First-principles data

[PBE] orthorhombic PtSi in Pnma, (010) surface, 5.5 Å film: electronic DOS in a window of about ±0.4 eV centered on the Fermi energy = 0.434 states/eV per atom
[LDA] NiAs-type ScTe in P63/mmc, Y substituting for Sc, under +1% of biaxial strain in the (0001) plane, 1 in 18: electronic DOS in a window of about ±0.4 eV centered on the Fermi energy = 0.768 states/eV per atom
[PBEsol] lanthanum manganese silicide LaMnSi2 in Cmcm: electronic DOS in a window of about ±0.4 eV centered on the Fermi energy = 0.532 states/eV per atom, spin polarisation in the vicinity of the Fermi level = -23.66 %, max. atomic spin moment m_s = 1.766 μB; vs measured: ordered moment 2.07 μB (for Mn, 2 K, neutron powder diffraction)
[LDA (VWN)] tantalum tungsten nitride TaWN2 in Pmm2, C_N defect (next to 2 Ta and 4 W), 16.7% C: electronic DOS in a window of about ±0.4 eV centered on the Fermi energy = 0.306 states/eV per atom